Task: estimate the DFT-HSE06 result for SrHF in F-43m (on the lattice of BaHF).
Answer: calculated direct band gap 5.796 eV

Task: estimate the DFT-r2SCAN result for ordered Na₀.₅K₁.₅S in Fd-3m.
Answer: calculated energy gap 2.3 eV

Task: estimate the PET-OMat-S (machine-learned potential) result for Bi₃Sr₅ in P6₃/mcm (uniaxial strain ε = +1.5% along [11-20]).
Answer: average volume per atom 40 A^3/atom

Task: estimate the DFT-PBE result for Nb₅TaP₆ in Imm2 (+1.2% biaxial strain parallel to (010)).
Answer: density of states N(E) averaged over approximately E_F ± 0.4 eV 0.267 states/eV per atom, strain energy 4.200 meV/atom and mean in-plane stress σ_∥ (positive = tensile) 3.635 GPa

Task: estimate the PBE+D3(BJ) result for ZnCdSSe in Pmm2 (at 1 GPa).
Answer: directionally averaged hole effective mass (harmonic mean) 0.254 m_0

Task: estimate the rev-vdW-DF2 result for CoLiPO₄ in R-3.
Answer: E_form -1.9 eV atom⁻¹

Q: What does DFT-r2SCAN give for a two-dimensional (2D) nanosheet of B₂PN (under an in-plane biaxial strain of -1.5%) (remark: without LO-TO splitting)?
A: The top zone-centre optical mode is 1321 cm⁻¹.

Q: What does DFT-PBE give for B2 AlRu in Pm-3m?
A: The bulk modulus is 202 GPa.
In the lab, it shows a bulk modulus of 208 GPa (polycrystal, experimental column of Table 8).

Q: What does DFT-PBEsol give for KNaH2Se2 in Pm (on the lattice of KNaH2S2)?
A: The calculated energy gap is 2.3 eV.

Q: What does PET-OMat-S (machine-learned potential) give for NiMnPd₂O₄ in C2/m?
A: The average volume per atom is 12 A^3/atom.

Task: estimate the MACE-MPA-0 (machine-learned potential) result for NbHfGe₂O₈ in I-4m2.
Answer: frequency of the lowest Γ-point optical mode (negative values denote imaginary frequencies) 123.8 cm⁻¹

Task: estimate the PBEsol+D3 result for Ga6N2As3Sb in P3m1.
Answer: E_form -0.1 eV atom⁻¹

Q: What does DFT-PBEsol give for Sn₆Mn₆Hf in P6/mmm (uniaxial strain ε = +1.5% along [0001])?
A: The net magnetization is 1.0 μB/atom.

Task: estimate the PBE0 result for ordered In₀.₅Al₀.₅As in F-43m (same cell size and shape as InAlP₂).
Answer: calculated direct band gap 2.260 eV

Q: What does DFT-r2SCAN give for BiMgNa in P4/nmm?
A: The G_Hill is 15.63 GPa, the polycrystalline Young's modulus (Hill) is 39.16 GPa, the elastic constant C11 is 62.74 GPa, the elastic constant C12 is 4.78 GPa and the elastic constant C13 is 13.57 GPa.

Task: estimate the DFT-PBEsol result for MnPtSn in P42/mmc.
Answer: E_form -0.2 eV atom⁻¹